{"formula": "PdMnLaSb2", "sg": "P4/nmm", "xc": "TASK", "net magnetic moment μ [Bohr magnetons per atom]": 0.81}
{"formula": "Ni", "sg": "Fm-3m", "experimental value": "saturation moment per atom 0.61 μB (fcc, 0 K)", "xc": "r2SCAN+SOC", "net magnetic moment μ [Bohr magnetons per atom]": 0.72}
{"formula": "Ag3Ti2", "sg": "I4/mmm", "xc": "LDA", "net magnetic moment μ [Bohr magnetons per atom]": 0.24}
{"formula": "Tl3Pu", "sg": "Pm-3m", "case": "+4.5% biaxial strain in the (111) plane, other dimensions held", "xc": "TM", "net magnetic moment μ [Bohr magnetons per atom]": 0.00}
{"formula": "rhodochrosite (manganese carbonate)", "case": "+1% uniaxial strain along [0001]", "xc": "LDA", "net magnetic moment μ [Bohr magnetons per atom]": 0.00}
{"formula": "tetrataenite (NiFe)", "case": "-1.2% uniaxial strain along [001]", "experimental value": "unstrained Fe0.5Ni0.5 (alloy, Fm-3m): saturation moment per atom 1.69 μB (experimental value quoted from Swartzendruber et al.)", "xc": "WC", "net magnetic moment μ [Bohr magnetons per atom]": 1.59}
{"formula": "SnCoPt", "sg": "C2/m", "case": "on the lattice of PtCoGa", "xc": "TM", "net magnetic moment μ [Bohr magnetons per atom]": 0.32}
{"formula": "Sr2UCoO6", "sg": "Fm-3m", "xc": "LDA (VWN)", "net magnetic moment μ [Bohr magnetons per atom]": 0.19}
{"formula": "antiperovskite SnCr3N", "xc": "r2SCAN", "net magnetic moment μ [Bohr magnetons per atom]": 0.00}
{"formula": "Cd3MnTe4", "sg": "R3m", "case": "spins ferromagnetic", "xc": "HSE06", "net magnetic moment μ [Bohr magnetons per atom]": 0.62}
{"formula": "Fe3Pt2Pd3", "sg": "P-4m2", "case": "+1.5% biaxial strain in the (001) plane", "xc": "PBEsol", "net magnetic moment μ [Bohr magnetons per atom]": 1.33}
{"formula": "MnKFrF5", "sg": "Pmmm", "xc": "M05-2X", "net magnetic moment μ [Bohr magnetons per atom]": 0.00}
{"formula": "HfMn2TeO8", "sg": "Cmmm", "case": "spins ferromagnetic", "xc": "optB86b-vdW+U", "net magnetic moment μ [Bohr magnetons per atom]": 0.54}
{"formula": "Zn3Pt4Mn", "sg": "Pmmm", "xc": "PBEsol", "net magnetic moment μ [Bohr magnetons per atom]": 0.55}
{"formula": "copper aluminate spinel", "case": "at 3 GPa", "xc": "r2SCAN", "net magnetic moment μ [Bohr magnetons per atom]": 0.14}
{"formula": "V2Co4PtGeSi4", "sg": "I4mm", "case": "at 5 GPa", "xc": "r2SCAN", "net magnetic moment μ [Bohr magnetons per atom]": 0.26}